Kr (space group Fm-3m, No. 225), at 6 GPa / MS1 (remark: doubtful) / directional harmonic mean hole mass ⟨1/m_h*⟩⁻¹: 1.125 m₀
intermetallic TiNb3W3Al (space group R3, No. 146), +1.5% uniaxial strain along [11-20] / HSE06 hybrid DFT / atomic volume: 16.6 Å³ per atom
intermetallic IrRu7 (space group Fm-3m, No. 225) / MACE-MPA-0 (machine-learned potential) / atomic volume: 14.1 Å³ per atom
CO2 (space group P42/mnm, No. 136), at 4 GPa / PBEsol+D3 / atomic volume: 11.0 Å³ per atom; vs observed: CO2 (Pa-3) at ambient pressure: volume = 14.82 Å³/atom (150 K, diffraction)
chrysene (C18H12) / PET-MAD-S 1.6+D3(BJ) (machine-learned potential) / atomic volume: 9.4 Å³ per atom; vs observed: volume = 9.49 Å³/atom (125 K, diffraction)
Ti3B2O (space group C2/m) / GGA-PBEsol / heat of formation: -1.29 eV per atom
Co3Ni2Cu (space group C2/m) / r2SCAN meta-GGA / density of states N(E) averaged over approximately E_F ± 0.2 eV: 0.820 states/eV per atom / spin polarisation near the Fermi level: -65.61 % / highest spin magnetic moment among all atomic sites: 1.893 μB
intermetallic Au4Cu3Zn (space group I4/mmm, No. 139) / GGA-PBEsol / unit-cell parameter c: 14.06 angstrom / volumetric mass density: 14.98 g/cc / avg. NN distance r_NN: 2.675 angstrom
potassium sodium niobium oxide (K3NaNb4O12) (space group Im-3m, No. 229) / GLLB-SC (remark: doubtful) / conduction-band effective mass: 0.53 m₀
trigonal BaSi2, +1.6% uniaxial strain along [11-20] / r2SCAN meta-GGA / density of states N(E) averaged over approximately E_F ± 0.2 eV: 0.288 states/eV per atom / ⟨v_F⟩: 5.717 10⁵ m/s / strain-induced change in total energy: 1.616 meV atom⁻¹ / tension-positive uniaxial stress: 1.388 GPa
double perovskite BiCuCs2Cl6 / HSE06 hybrid DFT / heat of formation: -1.42 eV per atom
intermetallic FrKNaBi (space group P-3m1, No. 164) / N12-SX (remark: doubtful: the gap is so narrow that the bands may be crossed or inverted) / theoretical bandgap: 0.14 eV
AuSi4As2 (space group C2/m, No. 12) / HSE06 hybrid DFT / density of states N(E) averaged over approximately E_F ± 0.2 eV: 0.237 states/eV per atom
Sn2Ge5Se3Te4 (space group Cm, No. 8), +1% biaxial strain in the (100) plane / SevenNet-l3i5 (machine-learned potential) / atomic volume: 28.8 Å³ per atom
InZr2N MAX phase, +0.5% uniaxial strain along [0001] / r2SCAN meta-GGA / avg. transverse strain ε_T: -0.154 %
WTa2S4Se2 (space group P3m1) / r2SCAN meta-GGA (remark: doubtful: it includes the strain energy of another functional's geometry) / heat of formation: -0.99 eV per atom
tantalum niobium carbide (TaNb5C6) (space group Amm2, No. 38), on the lattice of TaNb5N6 / optB88-vdW / density of states N(E) averaged over approximately E_F ± 0.4 eV: 0.708 states/eV per atom
intermetallic TiIr2 (space group Cmmm, No. 65) / PET-MAD-S 1.6 (machine-learned potential) / bulk elastic modulus: 248 GPa
intermetallic Mo5Fe3Ni2 (space group Cm, No. 8), at 10 GPa / GGA-PBEsol / density of states N(E) averaged over approximately E_F ± 0.2 eV: 1.029 states/eV per atom / spin polarisation near the Fermi level: -6.02 % / highest spin magnetic moment among all atomic sites: 0.844 μB
intermetallic TiTaRu2Al4 (space group P4mm, No. 99) / AM05 / density of states N(E) averaged over approximately E_F ± 0.2 eV: 0.683 states/eV per atom
Mo2VSe2Te4 (space group P3m1, No. 156) / r2SCAN+rVV10 / atomic volume: 24.8 Å³ per atom
tantalum molybdenum oxide (Ta2MoO8) (space group Cmm2, No. 35) / v2-sregTM / directional harmonic mean hole mass ⟨1/m_h*⟩⁻¹: 2.413 m₀ / median of the energy distribution of optical transitions: 5.279 eV
lanthanum iridium cobalt oxide (LaIrCoO6) (space group P312, No. 149), at 2 GPa / GGA-PBEsol (remark: doubtful) / density of states N(E) averaged over approximately E_F ± 0.2 eV: 0.440 states/eV per atom
GaTlSSe (space group P3m1, No. 156), +1.5% uniaxial strain along [1-100] / r2SCAN+D3(BJ) / strain-induced change in total energy: 1.110 meV atom⁻¹ / tension-positive uniaxial stress: 0.939 GPa